C10H14N8O5 (Pmmn) / r²SCAN+rVV10 / volume 8 Å³ per atom
ZnAg5Sr6 (Cmmm) / DFT-r2SCAN / volume 30 Å³ per atom
Zn2Hf2C (R-3m) / DFT-r2SCAN / volume 16 Å³ per atom
In3Pt2Ti2Y (Amm2) / DFT-r2SCAN / volume 20 Å³ per atom
W2VTaS8 (Pmm2) / r²SCAN+rVV10 / volume 18 Å³ per atom
PdCoFe2N (P4/mmm) / DFT-r2SCAN / volume 11 Å³ per atom
Ni2U3P4 (C2/m) / DFT-r2SCAN / volume 18 Å³ per atom
W4VSe10 (R3m) / r²SCAN+rVV10 / volume 21 Å³ per atom
LaNaCs2Cl6 (C2/m) / r²SCAN+rVV10 / volume 32 Å³ per atom
YHf3Ru4 (R-3m) / DFT-r2SCAN / volume 17 Å³ per atom
MnCr2Si6 (C222) / DFT-r2SCAN / volume 12 Å³ per atom
Fr3KCl4 (Cmmm) / r²SCAN+rVV10 / volume 41 Å³ per atom
ZnCu2Mg3Y3 (P-62m) / DFT-r2SCAN / volume 22 Å³ per atom
UIrGa (P-62m) / DFT-r2SCAN / volume 19 Å³ per atom
Pd3NiTi (C2/m) / DFT-r2SCAN / volume 14 Å³ per atom
Sr3Sn2Ge2 (Immm) / DFT-r2SCAN / volume 31 Å³ per atom
VRh6Ge (P4/mmm) / DFT-r2SCAN / volume 14 Å³ per atom
Rh2Ti3Zr (P4mm) / DFT-r2SCAN / volume 16 Å³ per atom
GaY6S4 (Cmcm) / DFT-r2SCAN / volume 23 Å³ per atom
Al3Cu2Mg2 (C2/m) / DFT-r2SCAN / volume 16 Å³ per atom
AlMnSi (Pnma) / DFT-r2SCAN / volume 12 Å³ per atom
LaBi3 (I4/mmm) / r²SCAN+rVV10 / volume 31 Å³ per atom
KSrIrH6 (F-43m) / DFT-r2SCAN / volume 13 Å³ per atom
KLiZrO3 (Cmcm) / DFT-r2SCAN / volume 14 Å³ per atom
ScZn2CsBr8 (R-3) / r²SCAN+rVV10 / volume 30 Å³ per atom
Ba4HoPt3O12 (C2/m) / DFT-r2SCAN / volume 15 Å³ per atom
C26H38N4O8P2 (P-1) / r²SCAN+rVV10 / volume 8 Å³ per atom
AgGaP2S6 (Pbca) / r²SCAN+rVV10 / volume 23 Å³ per atom
IrTiCa2O6 (P21/c) / DFT-r2SCAN / volume 11 Å³ per atom
K4LaNp3O12 (C2/m) / r²SCAN+U / volume 16 Å³ per atom
TiK2F6 (Fm-3m) / DFT-r2SCAN / volume 16 Å³ per atom [experiment: TiK2F6 (P-3m1): volume = 14.63 Å³/atom (diffraction)]
PtCo8Zr3 (R3m) / DFT-r2SCAN / volume 14 Å³ per atom